DFT results

Si2H2Cl4 [P21/c] by rVV10 (remark: doubtful) → CBM effective mass 1.77 m0
Ta5Au [C2/m] by DFT-PBEsol → DOS near EF (about ±0.2 eV) 0.796 states/eV per atom
HfTi2Ni4Sb4 [Ama2], on the lattice of HfTi2Pt4Sb4 by DFT-PBEsol → calculated Eg 0.48 eV
BeHg4Se5 [I-4] by DFT-PBEsol → elastic stiffness constant C44 26.78 GPa, Voigt-Reuss-Hill Poisson ratio ν_VRH 0.349, isotropic aggregate VP 3.224 km s⁻¹, shear sound speed (polycrystalline) 1.551 km s⁻¹, Debye temperature from elastic wave velocities 175.4 K
carbon diselenide [P63/mmc] by DFT (LDA) → volume per atom 15.1 Å³ per atom
Mg4La2PtCd [Amm2] by r²SCAN+SOC → volume per atom 25.0 Å³ per atom
TaMo2Si3C6 [P3m1] by PET-OMat-S (machine-learned potential) → lowest Γ-point phonon frequency excluding acoustic modes (imaginary reported as negative) 54.72 cm-1
ZrSi2GeO8 [Cm] by DFT (LDA) → harmonic mean of the directional hole effective masses 2.555 m0
W3MoCu2Al10 [P4/mmm] by DFT-PBEsol (remark: doubtful: the average over energy may be far from the value at the Fermi level itself, and can even change the other way) → DOS near EF (about ±0.4 eV) 0.179 states/eV per atom
ScVCr2O6 [R3] by MS-PBEl (remark: not the ground state; doubtful: it includes the strain energy of another functional's geometry) → heat of formation -2.52 eV per atom
CsCl-type CoFe, +1.6% axial strain in the [001] direction by DFT-PBEsol → volume per atom 11.0 Å³ per atom [lab value: unstrained CoFe (Pm-3m): volume 11.66 Å³/atom (diffraction)]
GdLa3O [P4/mmm] by DFT-PBEsol → magnetic moment 0.00 μ_B/atom
Zr2GaB [R-3m] by hybrid DFT (HSE06) → heat of formation -0.55 eV per atom
WCo5 [Amm2] by PET-OMat-S (machine-learned potential) → volume per atom 11.6 Å³ per atom
AgNiIn2 [P3m1] by DFT (LDA) → DOS near EF (about ±0.2 eV) 0.518 states/eV per atom
SrCa2Pd9 [R-3m] by DFT-PBEsol → density 8.580 g/cc, mean nearest-neighbour (NN) spacing 2.766 Å, lattice parameter a 5.352 Å, lattice parameter c 26.35 Å, Pd-site bond distance averaged over the first neighbor shell 2.689 Å